W$_5$MoN$_6$ (space group No. 187), +1.5% equibiaxial strain in (0001), other strain components zero / revPBE / density of states within about 0.4 eV of the Fermi energy: 0.567 states/eV per atom
Mo$_2$S$_2$SeTe, 2D form / r2SCAN (remark: doubtful) / IP: 4.92 eV
indium monosulfide (space group No. 140), -0.75% uniaxial strain parallel to [110] / revPBE+D3 / computed bandgap: 0.49 eV [experiment: unstrained InS (orthorhombic, Pnnm): band gap 1.9 eV]
potassium tetrafluorobromate(III) (space group No. 140) / PBEsol / formation energy per atom: -1.74 eV/atom [experiment: formation enthalpy -967.4 kJ/mol (quoted from Shagalov's 2010 dissertation)]
ordered Ga$_{0.25}$Al$_{0.75}$N (space group No. 6), biaxially strained by +1% in the (010) plane / PBEsol / CBM effective mass: 0.27 m_e
CuAlCr$_2$S$_6$ (space group No. 146) / PBEsol / volumetric mass density: 3.898 g/cm³ / mean nearest-neighbour distance: 2.319 Å / unit cell dimension a: 5.847 Å / unit-cell edge length c: 16.70 Å / average S-site bond length (3 nearest neighbors): 2.356 Å
Hf5CN4 (space group R-3m), -2% uniaxial strain along [0001] / PBEsol / unit cell dimension a: 3.215 Å / unit-cell edge length c: 38.23 Å / volumetric mass density: 13.99 g/cm³ / mean nearest-neighbour distance: 2.243 Å / smallest first-neighbour distance of carbon: 2.251 Å / maximum first-shell C–neighbour separation r$_{max}$: 2.251 Å
trigonal Te (space group P3221), -1.5% uniaxial strain along [1-100] / PBE+D3(BJ) / strain averaged over the two transverse directions: 0.437 %
Cd4SSeTe2 (space group Pm) / r2SCAN / computed bandgap: 0.60 eV
layered LiCoO2 (space group R-3m) / PBEsol (remark: without LO-TO splitting) / highest optical phonon frequency at Γ: 587 1/cm [experiment: highest zone-centre phonon 594 cm⁻¹ (powder, Raman mapping)]
VMoN$_2$ (space group No. 164), biaxially strained by -3% in the (0001) plane / PBEsol / V/N: 8.7 Å^3/atom
PdAu2In3 (space group R3m), +1% biaxial strain in the (0001) plane / PBE / V/N: 23.2 Å^3/atom
Cs2Zn3N2Se (space group P6/mmm) / LDA / formation energy per atom: -0.26 eV/atom
SiGe5 (space group I-4m2), at 3 GPa / GW (G0W0@PBE) / computed bandgap: 0.82 eV
CsBa$_2$AsCl$_2$ (space group No. 187) / GW (G0W0@PBE) / computed bandgap: 1.77 eV
tungsten disulphide (space group No. 194), biaxially strained by -0.8% in the (0001) plane / GFN1-xTB (tight binding) / V/N: 16.9 Å^3/atom [experiment: unstrained WS2 (P63/mmc): volume 17.68 Å³/atom (diffraction)]
HgCd$_3$S$_2$Se$_2$ (space group No. 156), biaxially strained by +2% in the (0001) plane / r2SCAN / ΔE vs. the undeformed cell: 5.471 meV per atom / average of the two in-plane principal stresses (tension taken as positive): 1.706 GPa
Ba$_2$PbSnO$_6$ (space group No. 123), biaxially strained by -2.25% in the (001) plane / PET-MAD-S 1.6 (machine-learned potential) / ΔE vs. the undeformed cell: 15.16 meV per atom / average of the two in-plane principal stresses (tension taken as positive): -7.443 GPa
NiAs-type nickel(II) selenide, biaxially strained by +2% in the (0001) plane / PBE / V/N: 15.9 Å^3/atom [experiment: unstrained NiSe (P63/mmc): volume 15.51 Å³/atom (diffraction)]
ordered Hf$_{0.25}$Ti$_{0.75}$O$_2$ (space group No. 115) / PBE / volumetric mass density: 5.970 g/cm³ / mean nearest-neighbour distance: 1.940 Å / unit cell dimension a: 3.449 Å / unit-cell edge length c: 10.52 Å / average Ti-site bond length (4 nearest neighbors): 1.925 Å
Cs$_2$BiAsO$_4$ (space group No. 5) / r2SCAN (remark: doubtful: it includes the strain energy of another functional's geometry) / formation energy per atom: -1.51 eV/atom
SnSi5C6 (space group P3m1) / PET-MAD-S 1.6 (machine-learned potential) / formation energy per atom: -0.06 eV/atom
CdZnIn$_4$O$_8$ (space group No. 216) / PBEsol (remark: doubtful) / m$_h$* (harmonic average over directions): 3.640 m_e
V$_3$GeTe$_5$Se (space group No. 42), under +4.5% shear between [010] and [001] / PBE0 / computed bandgap: 1.32 eV
Li3V3S5Se (space group Cm), +1.5% biaxial strain in the (001) plane / PBEsol / V/N: 15.0 Å^3/atom
IrSn4 (space group Ccce) / PBEsol / V/N: 22.8 Å^3/atom [experiment: IrSn4 (I41/acd): volume 22.66 Å³/atom (diffraction)]
CsKAgInCl6 (space group P4/nmm) / PET-OMat-S (machine-learned potential) / formation energy per atom: -1.49 eV/atom
zircon-type thulium vanadate, +2% uniaxial strain parallel to [110] / PBE / V/N: 13.5 Å^3/atom [experiment: unstrained TmVO4 (I41/amd): volume 12.66 Å³/atom (diffraction)]
In$_2$Al$_2$SbPAs$_2$ (space group No. 1), P1-ordered, unlike-pair fraction 56% / PET-OMAD-S+D3(BJ) (machine-learned potential) / energy relative to the ordered Pm structure: 3.615 meV per atom
ordered Ge$_{0.9}$Sn$_{0.1}$ (space group No. 160) / PET-OMAD-S (machine-learned potential) (remark: without LO-TO splitting) / highest optical phonon frequency at Γ: 277 1/cm
ordered In$_{1.5}$Ga$_{0.5}$O$_3$ (space group No. 146) / PBE / computed bandgap: 1.14 eV
SnSi$_4$C$_2$Ge$_3$ (space group No. 8), -2% uniaxial strain parallel to [001] / MS2 / computed bandgap: 0.00 eV